DFT results

* C$_{11}$H$_{10}$N$_2$ in P-1: r²SCAN+rVV10 volume 9.2 Å³/atom; vs measured: volume 9.81 Å³/atom (150 K, diffraction)
* C$_3$S$_3$Ti$_2$Zr$_4$ in C2/c: r²SCAN mean Bader charge (Zr) 1.83 e, mean Bader charge (Ti) 1.63 e, mean Bader charge (C) -2.16 e, mean Bader charge (S) -1.37 e
* Pt$_2$Sc$_2$Zr in P4/mbm: r²SCAN plasma frequency 3.11 eV, rms Fermi velocity 2.89 ×10⁵ m/s, resistivity times mean free path 15.5 ×10⁻¹⁶ Ω m², lowest plasma frequency 3.03 eV, highest plasma frequency 3.27 eV, resistivity times mean free path along best axis 13.8 ×10⁻¹⁶ Ω m²
* Bi$_3$Ni in P2$_1$/m: r²SCAN+rVV10 volume 26.1 Å³/atom